First-principles data

[r2SCAN+D3(BJ)-ATM] C3H4I2O2 (P21/c, No. 14): mean atomic volume = 16.4 Å³ per atom [experiment: volume 16.35 Å³/atom (130 K, diffraction)]
[r2SCAN+rVV10] C12H12F12 (P-1, No. 2): mean atomic volume = 9.1 Å³ per atom [experiment: volume 10.16 Å³/atom (293 K, diffraction)]
[DFT (PBEsol)] Hg2Cd2Se3Te (P3m1, No. 156): mean atomic volume = 29.9 Å³ per atom
[PET-OMat-S (machine-learned potential)] stannite ZnCu2GeS4, uniaxially strained by +3% along [001]: mean atomic volume = 19.2 Å³ per atom